Compound, Symmetry, Functional, Theoretical band gap [eV], experiment
Ga2Si2O7, "C2/c, #15", HSE06, 6.06, -
Be36Si(CN2)35N2, I-42m, HSE06, 3.91, -
Pd3P2S8 (palladium thiophosphate), "P-3m1, #164", r²SCAN+rVV10, 1.68, band gap 2.12 eV
ScAl(BO3)2, "R-3, #148", HSE06, 6.46, -
Sr2AlNbO6, Fm-3m, r²SCAN+rVV10, 3.50, -
CuGa15Si16O48, "P31m, #157", HSE06, 1.84, -
NaSbP2S6, P21, r²SCAN+rVV10, 2.39, -
Sc2Te3, Fddd, HSE06, 0.70, -